compound & symmetry & system & experiment & functional & result \\
\hline
orthorhombic Fe1 Nb1 O4 & Pnc2 & on the lattice of ScNbO4 & - & r2SCAN & frequency of the lowest Γ-point optical mode (negative values denote imaginary frequencies) 78.92 cm-1 \\
monoclinic Hf1 O4 Zr1 & Pc & - & - & PBEsol & frequency of the lowest Γ-point optical mode (negative values denote imaginary frequencies) 112.9 cm-1 \\
orthorhombic Bi1 Pd3 & Pmmn & on the lattice of Pd3Sn & - & PET-MAD-S 1.6 (machine-learned potential) & frequency of the lowest Γ-point optical mode (negative values denote imaginary frequencies) 59.83 cm-1 \\
tetragonal As2 Ge1 Mg1 & I-42d & at 1.5 GPa & - & PBEsol & frequency of the lowest Γ-point optical mode (negative values denote imaginary frequencies) 57.87 cm-1 \\
cubic Cu1 Ir1 Sc2 & Fm-3m & +2.4% biaxial strain in the (110) plane & - & PBEsol & frequency of the lowest Γ-point optical mode (negative values denote imaginary frequencies) 84.28 cm-1 \\
orthorhombic Ga1 In1 N5 Sc3 & Imm2 & - & - & PET-OMAD-S (machine-learned potential) & frequency of the lowest Γ-point optical mode (negative values denote imaginary frequencies) 53.75 cm-1 \\
ZrCu2Ga & Fm-3m & -1.5% uniaxial strain along [111] & - & HSE06 & frequency of the lowest Γ-point optical mode (negative values denote imaginary frequencies) 141.9 cm-1 \\
tetragonal Al1 Sc2 Zn1 & P4/mmm & - & - & HSEsol & frequency of the lowest Γ-point optical mode (negative values denote imaginary frequencies) 157.3 cm-1 \\
trigonal Hf1 I6 Ru1 & P-31m & +0.75% biaxial strain in the (0001) plane & - & rVV10 & frequency of the lowest Γ-point optical mode (negative values denote imaginary frequencies) -49.62 cm-1 \\
tetragonal Ge1 Hg2 Sb4 Si1 & I-4 & - & - & MACE-MPA-0 (machine-learned potential) & frequency of the lowest Γ-point optical mode (negative values denote imaginary frequencies) 20.90 cm-1 \\
tetragonal Hg1 Pt1 W1 & P4/nmm & on the lattice of WPtAg & - & HSE06 & frequency of the lowest Γ-point optical mode (negative values denote imaginary frequencies) 12.78 cm-1 \\
MgPt2In & P4/mmm & - & - & PBEsol & frequency of the lowest Γ-point optical mode (negative values denote imaginary frequencies) 88.37 cm-1; ρ$_{ab}$ (phonon-limited, 300 K) 5.020 uOhm cm; ρ$_{ph}$(300 K) along c 2.478 uOhm cm; electron-phonon coupling parameter 0.163; electronic mean free path ℓ at 300 K 35.66 nm \\
cubic BaMoO$_3$ & - & -3% uniaxial strain along [111], other dimensions held & - & HSE12s+SOC & frequency of the lowest Γ-point optical mode (negative values denote imaginary frequencies) 152.7 cm-1 \\
PtO2 & P63mc & -2% biaxial strain in the (0001) plane & - & r2SCAN+D3(BJ) & frequency of the lowest Γ-point optical mode (negative values denote imaginary frequencies) 33.42 cm-1; direction-averaged lattice contribution to the thermal conductivity at 300 K 309.8 W/m·K; κ$_{ph}$(300 K) perpendicular to the c axis 463.0 W/m·K; average κ$_L$ at 300 K (isotopically pure) 333.2 W/m·K \\
orthorhombic In3 N5 Sc2 & Imm2 & - & - & r2SCAN & frequency of the lowest Γ-point optical mode (negative values denote imaginary frequencies) 79.44 cm-1; mean clamped-ion dielectric constant 6.609; orientationally averaged refractive index in the long-wavelength limit 2.571 \\
tetragonal As1 Ge1 Ru2 Sr1 & I4mm & +2% biaxial strain in the (001) plane & - & r2SCAN & frequency of the lowest Γ-point optical mode (negative values denote imaginary frequencies) 111.0 cm-1 \\
tetragonal Co1 Ni5 & P4/mmm & +1.6% uniaxial strain along [110] & - & MACE-MPA-0 (machine-learned potential) & frequency of the lowest Γ-point optical mode (negative values denote imaginary frequencies) 107.8 cm-1 \\
monoclinic HfO2 & P21/c & +3.38% shear strain between [001] and [010] & HfO2 (monoclinic, P21/c): refractive index 2.01 (film, at 550 nm, spectroscopic ellipsometry); unstrained HfO2 (phase not stated): electronic permittivity 4 (from refractive index squared) & PBEsol & frequency of the lowest Γ-point optical mode (negative values denote imaginary frequencies) 112.2 cm-1; mean clamped-ion dielectric constant 4.948; orientationally averaged refractive index in the long-wavelength limit 2.224 \\
monoclinic Ba1 O3 Sn2 & C2/c & +0.75% shear strain between [001] and [010] & - & r2SCAN & frequency of the lowest Γ-point optical mode (negative values denote imaginary frequencies) 33.90 cm-1; mean clamped-ion dielectric constant 5.400; orientationally averaged refractive index in the long-wavelength limit 2.324 \\
hcp Fe & - & +0.75% biaxial strain in the (11-20) plane & - & PET-OMat-S (machine-learned potential) & frequency of the lowest Γ-point optical mode (negative values denote imaginary frequencies) 235.4 cm-1 \\
monoclinic Ga1 In1 V10 & C2/m & +2% biaxial strain in the (100) plane, other dimensions held & - & PBEsol & frequency of the lowest Γ-point optical mode (negative values denote imaginary frequencies) 67.12 cm-1 \\
Cs2TiF4Cl2 & C2/m & +1.6% biaxial strain in the (001) plane & - & PBEsol & frequency of the lowest Γ-point optical mode (negative values denote imaginary frequencies) 41.00 cm-1; mean clamped-ion dielectric constant 2.368; orientationally averaged refractive index in the long-wavelength limit 1.539 \\
wurtzite GaN & P63mc & +4.5% shear strain between [1-100] and [11-20] & - & LDA & frequency of the lowest Γ-point optical mode (negative values denote imaginary frequencies) 134.1 cm-1 \\
ilmenite-type ZnSnO$_3$ & R-3 & -3% biaxial strain in the (0001) plane & - & r2SCAN & frequency of the lowest Γ-point optical mode (negative values denote imaginary frequencies) 128.2 cm-1; mean clamped-ion dielectric constant 4.141; orientationally averaged refractive index in the long-wavelength limit 2.035; birefringence (n$_e$ − n$_o$) -0.030 \\
tetragonal Al4 As1 O3 & I4/mmm & - & - & PBEsol & frequency of the lowest Γ-point optical mode (negative values denote imaginary frequencies) -347.2 cm-1 \\
GaAl3N4 & C2/m & -1% biaxial strain in the (001) plane & - & PBEsol & frequency of the lowest Γ-point optical mode (negative values denote imaginary frequencies) 204.2 cm-1; direction-averaged lattice contribution to the thermal conductivity at 300 K 27.42 W/m·K; average κ$_L$ at 300 K (isotopically pure) 27.62 W/m·K \\
2H-NbS$_2$ & - & +3% uniaxial strain along [11-20] & - & rVV10 & frequency of the lowest Γ-point optical mode (negative values denote imaginary frequencies) 32.31 cm-1 \\
monoclinic P1 Sr1 Zn1 & C2/m & on the lattice of CaZnP & - & HSE06 & frequency of the lowest Γ-point optical mode (negative values denote imaginary frequencies) 112.5 cm-1 \\
tetragonal Mg1 Mo1 Ti2 & P4/mmm & - & - & r2SCAN & frequency of the lowest Γ-point optical mode (negative values denote imaginary frequencies) 127.3 cm-1 \\
tetragonal Cu2 Hg1 Se4 Si1 & I-42m & -3% biaxial strain in the (001) plane & - & r2SCAN & frequency of the lowest Γ-point optical mode (negative values denote imaginary frequencies) 35.32 cm-1 \\
trigonal Ca1 I1 In1 O6 & P312 & - & - & HSE06 & frequency of the lowest Γ-point optical mode (negative values denote imaginary frequencies) 102.7 cm-1 \\
beta-Sn & I41/amd & -3.6% uniaxial strain along [100], other dimensions held & unstrained Sn (I41/amd): electron–phonon coupling constant 0.72 (inversion of superconducting tunnelling spectra) & PBEsol & frequency of the lowest Γ-point optical mode (negative values denote imaginary frequencies) 44.61 cm-1; electron-phonon coupling parameter 0.732; electronic mean free path ℓ at 300 K 10.28 nm \\